According to GGA-PBEsol, Ba₂ScTaO₆ (P4/mmm) (ordering with P4/mmm symmetry, 67% of pairs unlike) has an isotropic shear modulus μ (Hill approximation) of 100.4 GPa, an E_Hill of 248.9 GPa, a highest zone-center phonon frequency of the computed cell of 823.0 cm⁻¹, a configurational energy (Pmm2 ordering taken as zero) of -34.06 meV atom⁻¹, a νH of 0.240 and a longitudinal wave speed cL in a polycrystal of 6.397 km/s.
At the HSE06@PBE level, cubic silver niobate shows a calculated lowest direct band-gap energy E_dir of 3.654 eV. Measurements on AgNbO3 (Pbcm) find a band gap of 2.8 eV (polycrystal, UV-vis absorption).
At the Tersoff (force field) level, ordered Si₀.₅Ge₀.₅ (P3m1) shows a bulk modulus K of 86 GPa.
According to PW91, a sheet of Ga2SeS (+1% uniaxial strain along a shortest lattice vector) (remark: doubtful) has a CBM depth below vacuum of 4.04 eV.
According to GGA-PBE, PtPd₃Ge₂Si₂ (Amm2) has a ΔEf of -0.44 eV/atom.
According to r²SCAN, LaBiV2O8 (I-4m2) has a largest atomic spin magnetic moment of 0.000 μ_B.
At the MACE-MPA-0 (machine-learned potential) level, NbMoCN (P3m1) (remark: without LO-TO splitting) shows an ω_max(Γ) of 555 cm⁻¹.
At the vdW-DF-cx level, LaNbO3 (Pm-3m) shows a ΔEf of -2.86 eV/atom.
According to SevenNet-l3i5 (machine-learned potential), Cr2CN (P4/mmm) (remark: not the ground state) has a bulk modulus K of 282 GPa.
According to GGA-PBE, Hf3IrSi4 (Pm) has an electronic density of states near the Fermi level (within about 0.2 eV) of 0.378 states/eV per atom.
According to GGA-PBE, TmErCo₁₂P₇ (P6̄) has a V/N of 11.9 Å3/atom.
At the GGA-PBE level, VNb₂CN₂ (Immm) (remark: doubtful) shows a calculated density of 7.405 g/cm³, an average nearest-neighbor distance ⟨dNN⟩ of 2.145 Å, a lattice parameter a of 3.079 Å, a lattice parameter b of 4.307 Å, a unit cell dimension c of 9.361 Å and an avg. NN distance at the V site (6 neighbors) of 2.162 Å.
According to r²SCAN+rVV10, Janus SnSSe has a V/N of 24.7 Å3/atom.
At the GGA-PBE level, ZrMoNiSi₂ (I4̄m2) shows a ħω_p (directional average) of 2.873 eV, a Drude ħω_p (ab-plane component) of 2.535 eV, a ħω_p,c of 3.452 eV, a (ρλ)_avg over directions of 15.21 10⁻¹⁶ Ω m², an in-plane ρλ product of 17.88 10⁻¹⁶ Ω m² and a (ρλ)_c of 11.72 10⁻¹⁶ Ω m².
According to PBE+D3(BJ), ordered WS₀.₇₅Se₁.₂₅ (P3m1) ((0001) in-plane biaxial strain of +1%) has an E_strained − E_unstrained of 2.797 meV atom⁻¹ and an average in-plane stress (tensile positive) of 2.511 GPa.
According to PBE0@PBE, berlinite (aluminum phosphate) ((112̄0)-plane biaxial strain: -2.4%, cell clamped out of plane) has a calculated bandgap energy of 8.66 eV. In experiments on unstrained AlPO4 (phase not stated), the optical gap is 8.1 eV.